Calculated properties

Gd2SiWO8 [I-4] | PBEsol | volume 11.9 Å³/atom
PtSnSe4, 2D form, lattice fixed to that of SnPtS4 | SCAN (remark: doubtful) | electron effective mass 0.78 m_e
cubic gold diantimonide [Fm-3m] | PET-MAD-S 1.6 (machine-learned potential) | volume 26.5 Å³/atom [measured: volume = 24.57 Å³/atom (diffraction)]
ScTaZnAs [Pmmn] | r2SCAN | density of states within about 0.2 eV of the Fermi level 0.419 states/eV per atom
monoclinic Nb2TaHfN4 [P2/m], at p = 10 GPa | revTPSS | density of states within about 0.2 eV of the Fermi level 0.379 states/eV per atom
CuSe [P63mc] | PBE | volume 21.0 Å³/atom [measured: CuSe (P63/mmc): volume = 19.31 Å³/atom (diffraction)]
TeSe [P4/mmm] | PET-OMAD-S (machine-learned potential) | volume 26.2 Å³/atom
trigonal Al3As2Sb [P3m1], uniaxially strained by -0.75% along [1-100] | PBEsol | mean transverse strain 0.190 %
monoclinic BiMgSbSe4 [C2/m], uniaxially strained by +2% along [100] | MACE-MPA-0+D3(BJ) (machine-learned potential) | volume 26.3 Å³/atom
orthorhombic Sn2Au3Pd3 [Pmm2], (001) biaxial strain, ε = -2.4% | PET-OMat-S (machine-learned potential) | energy relative to the unstrained cell 6.396 meV/atom | mean in-plane stress, positive in tension -2.478 GPa
orthorhombic NbTaO5 [Pmn2_1], uniaxially strained by +2% along [001] | HSE06@PBE | calculated smallest direct gap 4.704 eV
tetragonal CrWO6 [P4/mmm] | MACE-MPA-0 (machine-learned potential) (remark: without LO-TO splitting) | highest zone-center phonon 719 cm-1
rhombohedral perovskite potassium niobium oxide, (0001) biaxial strain, ε = +2% | PBE | lattice constant a 5.842 Å | lattice constant c 7.005 Å | density 4.330 g/cm³ | mean distance to the nearest neighbour 2.056 Å | shortest distance from O to its first shell of neighbours 1.875 Å | longest distance from O to its first shell of neighbours 1.875 Å [measured: unstrained KNbO3 (perovskite type): density = 4.62 g/cm³ (X-ray cell volume)]
rhombohedral AlFe8Zr3 [R3m] | PBE | largest spin moment on one atom 1.910 μB
In2AlN3 [Imm2] | r2SCAN | volume 13.7 Å³/atom
monoclinic Al8Cu2PtRu [C2] | SevenNet-l3i5 (machine-learned potential) | bulk modulus 113 GPa
WMoS2Se2 [P-6m2], -1.5% biaxial strain in the (0001) plane | PBE+D3(BJ) | lowest optical phonon at the zone centre (negative if imaginary) 31.22 cm⁻¹ | mean electronic relative permittivity 13.05 | long-wavelength refractive index (mean over directions) 3.613
trigonal HfSiC2 [P3m1] | PBEsol | lowest optical phonon at the zone centre (negative if imaginary) 22.53 cm⁻¹
trigonal Cu5AgCl6 [P3m1] | LDA | elastic constant C13 62.10 GPa | elastic constant C33 111.6 GPa | elastic constant C44 9.21 GPa | Poisson's ratio (Hill average) 0.427 | longitudinal speed of sound in a polycrystal 4.123 km/s | transverse speed of sound in a polycrystal 1.473 km/s
InAlN2 [P-6m2], at 8 GPa | r2SCAN | change in volume -4.086 %
tetragonal Cd4MgS4Se [I-4m2] | PBE+D3+SOC (remark: doubtful: it includes the strain energy of another functional's geometry) | formation energy -0.85 eV/atom
monoclinic AlGa3As2P2 [Cm] | SevenNet-0 (machine-learned potential) | formation energy -0.45 eV/atom
SnO2 [P3221] | PBE+D3 (remark: doubtful: it includes the strain energy of another functional's geometry) | formation energy -1.37 eV/atom [measured: SnO2 (cassiterite, P42/mnm): formation enthalpy = -581 kJ/mol (298 K)]
rhombohedral Ag3CuO2 [R-3m] | r2SCAN+D3(BJ)-ATM | formation energy -0.24 eV/atom